DFT results

With DFT (PBEsol), we obtain for anti-CdI2-type Ta$_{2}$C (+2.4% biaxial strain in the (0001) plane) a calculated band gap of 0.00 eV. In the lab, unstrained Ta2C (P-3m1) shows a band gap of 0 eV (a metal, no gap).
Calculations on Heusler MnNi$_{2}$Si with revPBE yield a calculated band gap of 0.00 eV.
Calculations on Sr2MgWO6 (I4/m) (-2.4% biaxial strain in the (001) plane) with DFT (PBE) yield a calculated band gap of 3.10 eV. Experimentally, unstrained Sr2MgWO6 (I4/m) has an optical gap of 3.6 eV (onset of absorption, approximate).
With GFN1-xTB (tight binding), we obtain for trigonal TiO$_{2}$ (#154) (+0.8% uniaxial strain along [1-100]) a calculated band gap of 3.13 eV. Experimentally, unstrained TiO2 (phase not stated) has a band gap of 3.04 eV.
Calculations on cubic ordered Si$_{0.5}$Sn$_{0.5}$ (#225) with DFT (LDA) yield a calculated band gap of 0.00 eV.
Calculations on Cu2In2S3Se (C2) (-1.5% biaxial strain in the (001) plane) with DFT (r2SCAN) yield a calculated band gap of 0.30 eV. As measured, CuInSe0.5S1.5 (alloy, I-42d) has a band gap of 1.33 eV (film, 295 K, optical transmission).
Calculations on zinc-blende SiGe (F-43m) with hybrid DFT (HSE06) yield a calculated band gap of 1.08 eV. When Si0.5Ge0.5 (alloy, amorphous) is measured, the optical gap is 1.43 eV (film, hydrogenated a-Si,Ge:H, about 50 at.% Ge, magnetron sputtered, Tauc plot).
Calculations on rock-salt ZrN (#225) (+3% biaxial strain in the (001) plane) with SCAN yield a calculated band gap of 0.00 eV. In the lab, unstrained ZrN (NaCl type, Fm-3m) shows a band gap of 0 eV (a metal, no gap).
With SCAN, we obtain for rhombohedral NiIrV$_{2}$Si$_{2}$ (#160) a calculated band gap of 0.00 eV.
Calculations on cubic AlTi$_{4}$CuSe$_{8}$ (#216) with DFT (PBE) yield a calculated band gap of 0.00 eV.
Calculations on trigonal PdNi$_{2}$Co (#156) with DFT (PBEsol) yield a calculated band gap of 0.00 eV.
With revPBE+D3(BJ), we obtain for B1 LiCl (at 6 GPa) a calculated band gap of 7.07 eV. As measured, LiCl (NaCl structure, Fm-3m) at ambient pressure has a band gap of 9.4 eV.
Calculations on tetragonal MnS (#119) with DFT (PBE) yield a calculated band gap of 1.11 eV.
Calculations on galena (PbS) (Fm-3m) (started as Pmmn) with HSE06@PBE yield a calculated band gap of 0.65 eV. As measured, it has a band gap of 0.41 eV (cubic, 298 K).
Calculations on hexagonal Na$_{2}$CO$_{3}$ (#194) (+4.5% biaxial strain in the (0001) plane, other dimensions held) with WC yield a calculated band gap of 3.04 eV.
Calculations on Mn$_{2}$Ti Laves phase (-1.5% uniaxial strain along [1-100]) with DFT (PBE) yield a calculated band gap of 0.00 eV.